Simulation summary

When Ge4STe3 [R3m] ((0001) plane strained biaxially by +1%, remaining dimensions unchanged) is calculated with rSCAN, the calculated band gap is 0.31 eV.
We ran r2SCAN meta-GGA on N2Np [Fm-3m] and found that its cell volume per atom is 11.9 Å³ per atom. As measured, it has a volume of 12.57 Å³/atom (298 K, diffraction).
We ran TM on B3Re [R-3m] and found that its cell volume per atom is 9.0 Å³ per atom.
When AlHg2LiSe4 [I-4] is calculated with r2SCAN+D3(BJ), the reciprocal of the direction-averaged inverse hole effective mass is 0.398 m0.
When Cu6LuS8 [Fm-3m] is calculated with SevenNet-l3i5 (machine-learned potential) (remark: without LO-TO splitting), the maximum zone-center phonon frequency (no LO-TO splitting) is 293 cm⁻¹.
We ran r2SCAN+D3(BJ) on Ti2Ta2Se7Te [Pm] (-3% biaxial strain in the (001) plane) and found that its near-Fermi-level density of states (DOS, window half-width ≈ 0.4 eV) is 0.416 states/eV per atom, its energy relative to the unstrained structure is 21.14 meV/atom and its average in-plane stress (σ_xx + σ_yy)/2 (tensile > 0) is -4.977 GPa.
We ran r2SCAN meta-GGA on AlAs3GaIn [P3m1] and found that its formation energy per atom is -0.47 eV/atom.
We ran DFT (PBEsol) on Fr2LiNaSe2 [P-4m2] (-1.5% [100] uniaxial strain) and found that its cell volume per atom is 31.4 Å³ per atom.
We ran GW (G0W0@PBE) on AuCs [Pm-3m] (at 8 GPa) and found that its calculated direct band gap is 1.086 eV.
When MnPb4Se2Te3 [I4mm] (ε_biax = +1.2% in the (001) plane) is calculated with MACE-MPA-0 (machine-learned potential) (remark: not the ground state), the cell volume per atom is 32.1 Å³ per atom.
We ran PBEsol+SOC on CrPd2Ag [P4/mmm] (at 16 GPa) and found that its near-Fermi-level density of states (DOS, window half-width ≈ 0.2 eV) is 0.732 states/eV per atom, its highest spin moment of any atom is 3.107 Bohr magnetons and its maximum absolute m_orb over all atomic sites is 0.015 Bohr magnetons.
When Zr2Hf2S7Se [Cm] (at 8 GPa) is calculated with CAM-B3LYP, the calculated direct band gap is 3.176 eV.
We ran HSE06 hybrid DFT on Nb3BC3 [Imm2] and found that its formation energy per atom is -0.25 eV/atom.
We ran r2SCAN meta-GGA on AlCuGaNi [F-43m] and found that its cell volume per atom is 12.3 Å³ per atom.
When Mg4Bi2N [I4/mmm] is calculated with r2SCAN meta-GGA, the near-Fermi-level density of states (DOS, window half-width ≈ 0.2 eV) is 0.358 states/eV per atom, the Hill shear modulus is 21.74 GPa, the VRH Young's modulus is 58.30 GPa, the elastic stiffness constant C11 is 86.32 GPa, the elastic stiffness constant C12 is 59.19 GPa and the elastic stiffness constant C13 is 39.32 GPa.
We ran HSE06+BSE on CaLa2O6Zr [R-3] (remark: doubtful) and found that its lowest direct exciton binding energy is 0.715 eV, its lowest bright exciton energy is 5.361 eV, its energy at which optical absorption first reaches 10 per micrometre is 5.258 eV, its reflectivity at 589 nm is 12.93 % and its RI at 589 nm is 2.123.